Calculated properties

With rev-vdW-DF2, we obtain for NbMoSSeTe2 (P3m1, trigonal) (1 + 1 superlattice) a calculated density of 6.778 g/cc, a mean NN distance of 2.602 Å, a cell length a of 3.453 Å, a lattice parameter c of 13.17 Å, a mean Mo–neighbor distance (6 nearest neighbors) of 2.597 Å and a mean Nb–neighbor distance (6 nearest neighbors) of 2.689 Å.
Calculations on a sheet of PbI2 (lead iodide) (two layers, turned 180°, I over a deeper I) with HSEsol yield an EA of 3.83 eV.
With PBE+D3(BJ), we obtain for HfZrBr3Cl3 (P-62m) (2 + 2 superlattice) (remark: doubtful) an electronic DOS in a window of about ±0.4 eV centered on the Fermi energy of 0.294 states/eV per atom.
Calculations on a sheet of CoTe2 (cobalt telluride) (two layers, turned 180°, Te over Te) with PBEsol yield a theoretical band-gap energy of 0.00 eV.
Calculations on a sheet of CdInAlS4 (cadmium indium aluminum sulfide) with HSE06@PBE yield a theoretical minimum vertical band gap of 2.048 eV.
With PBE+D3(BJ), we obtain for a sheet of BiAsSe2Te (two layers, parallel, Te over Bi) (remark: doubtful) a valence band maximum below the vacuum level of 5.67 eV.
With optB88-vdW, we obtain for TaNbTiCN2 (Pm, monoclinic) (1 + 1 superlattice) an electronic DOS in a window of about ±0.4 eV centered on the Fermi energy of 0.432 states/eV per atom.
Calculations on HfGeSi (F222) with PBE yield an electronic DOS in a window of about ±0.4 eV centered on the Fermi energy of 0.324 states/eV per atom.
With PBEsol, we obtain for Mo an electronic DOS in a window of about ±0.4 eV centered on the Fermi energy of 0.649 states/eV per atom, a ħω_p (directional average) of 8.844 eV and a direction-averaged ρλ of 5.843 10⁻¹⁶ Ω m². Experiment gives it a plasma energy of 7.5 eV. Experiment gives Mo (Im-3m) a product of resistivity and mean free path of 7.7 10⁻¹⁶ Ω m² (film, 295 K, by Fuchs' model, Fuchs-Sondheimer fit of resistivity against thickness).
Calculations on HfTiCN (P3m1, trigonal) with PBEsol yield an electronic DOS in a window of about ±0.4 eV centered on the Fermi energy of 0.373 states/eV per atom.
With PBEsol, we obtain for HgZnSiSe2S2 (P-4, tetragonal) (2 + 2 superlattice) a calculated density of 5.380 g/cc, a mean NN distance of 2.293 Å, a cell length a of 5.303 Å, a lattice parameter c of 11.33 Å, a mean Se–neighbor distance (3 nearest neighbors) of 2.459 Å and a mean S–neighbor distance (3 nearest neighbors) of 2.367 Å.
With LDA, we obtain for a sheet of MnS2 (manganese sulfide) (two layers, turned 180°, S over Mn) a net spin moment of 0.89 μB per atom.
Calculations on SnGeSe4 (P-3m1) (1 + 1 superlattice) with r2SCAN+rVV10 yield an electronic DOS in a window of about ±0.4 eV centered on the Fermi energy of 0.162 states/eV per atom.
With PBE, we obtain for AlBN2 (P3m1, trigonal) a hole effective mass m_h* harmonically averaged over directions of 0.837 m₀.
With vdW-DF-C09, we obtain for Li2TaNbO6 (R3) (2 + 2 superlattice) an average volume per atom of 10.6 Å3/atom.
With r2SCAN+rVV10, we obtain for Ge4SSeTe2 (Pm, monoclinic) an electron effective mass m* of 0.34 m₀.
With PBE, we obtain for VW (P4/nmm) (2 + 2 superlattice) an electronic DOS in a window of about ±0.4 eV centered on the Fermi energy of 0.831 states/eV per atom, a ħω_p (directional average) of 7.071 eV, a ħω_p,ab of 7.035 eV, a Drude plasma energy ħω_p along the c axis of 7.142 eV, a direction-averaged ρλ of 6.105 10⁻¹⁶ Ω m² and a ρλ figure of merit for basal-plane transport of 6.057 10⁻¹⁶ Ω m².
With revPBE+D3(BJ), we obtain for Al3Ga3As2Sb4 (Pm) (1 + 1 superlattice) (remark: doubtful: it includes the strain energy of another functional's geometry) a ΔH_f of -0.09 eV atom⁻¹.
With optB86b-vdW, we obtain for a sheet of MoS2 (two layers, turned 180°, S over S) an EA of 4.31 eV.
Calculations on TiNbCrN3 (titanium niobium chromium nitride) (P-3m1, trigonal) with LDA yield an electronic DOS in a window of about ±0.4 eV centered on the Fermi energy of 0.551 states/eV per atom, a spin polarization around the Fermi energy of 19.43 % and a highest spin magnetic moment among all atomic sites of 1.926 μ_B.
With GLLB-SC, we obtain for Hf2ZrTiO8 (hafnium zirconium titanium oxide) (P-4m2, tetragonal) (2 + 2 superlattice) (remark: doubtful) a hole effective mass m_h* harmonically averaged over directions of 2.771 m₀.
Calculations on NbPbS2 (niobium lead sulfide) (P63/mmc, hexagonal) with PBE yield a theoretical band-gap energy of 0.00 eV.
Calculations on WSeS (P-6m2, hexagonal) (4 + 4 superlattice) with r2SCAN yield an electron effective mass m* of 0.56 m₀.
Calculations on Zn2SSe (P-4m2, tetragonal) with LAK yield a hole effective mass m_h* harmonically averaged over directions of 0.380 m₀.
Calculations on Fe4Sb2TeSe (P-6m2, hexagonal) (1 + 1 superlattice) with r2SCAN yield an electronic DOS in a window of about ±0.4 eV centered on the Fermi energy of 0.863 states/eV per atom, a spin polarization around the Fermi energy of -45.35 % and a highest spin magnetic moment among all atomic sites of 2.416 μ_B.
Calculations on PtPdSi2 (platinum palladium silicide) (Pmc21, orthorhombic) with PBE yield an average volume per atom of 15.3 Å3/atom.
With SevenNet-l3i5 (machine-learned potential), we obtain for Sn2Si3Ge3 (P21, monoclinic) (2 + 2 superlattice) a B_0 of 61 GPa.
Calculations on a sheet of MoTe2 (molybdenum telluride) (two layers, parallel, Te over Te) with vdW-DF-cx yield a theoretical minimum vertical band gap of 1.103 eV.
With r2SCAN, we obtain for HfZrCN (C2/m, monoclinic) (1 + 1 superlattice) a ΔH_f of -1.57 eV atom⁻¹.
Calculations on AlInGaP2As (Pmm2, orthorhombic) (1 + 1 superlattice) with MS2 yield a ΔH_f of -0.43 eV atom⁻¹.
With revTPSS, we obtain for TiVSiGe (Pmmn, orthorhombic) (1 + 1 superlattice) (remark: doubtful: it includes the strain energy of another functional's geometry) a ΔH_f of -0.49 eV atom⁻¹.
Calculations on Hf2N (hafnium nitride) (P42/mnm, tetragonal) with PBE yield a calculated density of 13.20 g/cc, a mean NN distance of 2.234 Å, a cell length a of 5.351 Å, a lattice parameter c of 3.260 Å and a mean Hf–neighbor distance (3 nearest neighbors) of 2.244 Å.